Computed values

formula, symmetry, system, functional, remark, result, lab value
In3P2As, P3m1, -, revTPSS, -, formation energy -0.16 eV atom⁻¹, -
Co3GeSi2, Cmmm, -1% biaxial strain in the (010) plane, vdW-DF, -, magnetic moment per atom 0.24 Bohr magnetons per atom, -
rhombohedral lanthanum aluminum oxide, -, "biaxial ε_∥ = +1.6%, (0001) plane", PBE, -, calculated bandgap energy 4.06 eV, "unstrained LaAlO3 (R-3c): band gap 5.6 eV (single crystal, optical measurement)"
HfMo2N3, P-3m1, -, r2SCAN, -, density of states N(E) averaged over approximately E_F ± 0.4 eV 0.354 states/eV per atom, -
titanium vanadium silicide TiVSi₄, "F222, No. 22", "biaxial ε_∥ = -1%, (100) plane", PBE, -, density of states N(E) averaged over approximately E_F ± 0.2 eV 0.320 states/eV per atom; E_strain 3.183 meV per atom; ⟨σ_∥⟩ (tension positive) -4.156 GPa, -
As1 O6 Pb1 Sb1, "P-31c, No. 163", "(0001) biaxial strain, ε_∥ = +2.4%, ε_⊥ = 0", PBEsol, -, nearest-neighbor distance averaged over all atoms 1.982 Å; shortest Sb–neighbor distance in the first coordination shell 2.029 Å; longest Sb–neighbour distance in the first coordination sphere 2.029 Å, -
nickel gold aluminum antimonide Ni₂AuAlSb₂, "R3m, No. 160", "biaxial ε_∥ = -3.6%, (0001) plane", PBEsol, -, volume per atom 17.1 Å^3/atom, -
C1 N3 V4, "P3m1, No. 156", external pressure of 4.5 GPa, r2SCAN, -, calculated bandgap energy 0.00 eV, -
Li2Sn2C3, R3m, at 2 GPa, PBEsol, -, dilatation ΔV/V -2.054 %, -
chromium manganese silicide CrMnSi₂, "P2₁, No. 4", "ε_[010] = +3%, uniaxial", PBE, -, cell parameter a 4.545 Å; lattice constant b 4.681 Å; unit-cell edge length c 4.553 Å; crystal density 5.592 g/cm³; nearest-neighbor distance averaged over all atoms 2.319 Å; shortest Mn–neighbor distance in the first coordination shell 2.297 Å, -
Cl2 P1 Sb1 Sn2, -, "atomically thin sheet, keeping the Sn₂AsPCl₂ lattice", PBEsol+D3(BJ), doubtful, ionization energy 4.79 eV, -
ordered Ge₀.₅Si₀.₅C, "Pmm2, No. 25", -, PBE0@PBE, -, calculated bandgap energy 2.93 eV, -